DFT results

* cubic sodium aluminum germanide NaAlGe [No. 216]: DFT-LDA atomic volume 20.2 Å³ per atom; vs experiment: NaAlGe (P4/nmm): volume 21.46 Å³/atom (diffraction)
* cubic TaCu₂Al intermetallic [No. 225]: hybrid DFT (HSE06) mean magnitude of the group velocity on the Fermi surface 5.197 10⁵ m/s, G_H 50.69 GPa, polycrystalline Young's modulus (Hill) 138.1 GPa, elastic stiffness constant C11 202.4 GPa, elastic stiffness constant C12 149.2 GPa, elastic stiffness constant C44 77.84 GPa